- TaVGe (P4/nmm, tetragonal): DFT-r2SCAN computed energy band gap 0.00 eV
- Fe3OF5 (C2/m, monoclinic): r2SCAN+U computed energy band gap 1.05 eV
- BaRuO4Br (C2/m, monoclinic): DFT-HSE06 computed energy band gap 0.90 eV
- NaLiHfBr6 (P-31c, trigonal): r2SCAN+rVV10 computed energy band gap 3.62 eV
- Rb3KF4 (Pm-3m): DFT-r2SCAN computed energy band gap 6.37 eV
- RbY(SeO3)Cl2 (P-1): GW (G0W0@r2SCAN) computed energy band gap 7.79 eV
- perovskite NaOsO3: DFT-HSE06 computed energy band gap 1.69 eV [measured: band gap = 0.1 eV (extrapolated to 0 K, by optical conductivity)]
- NiGeSe (Pca2_1, orthorhombic): DFT-HSE06 computed energy band gap 0.00 eV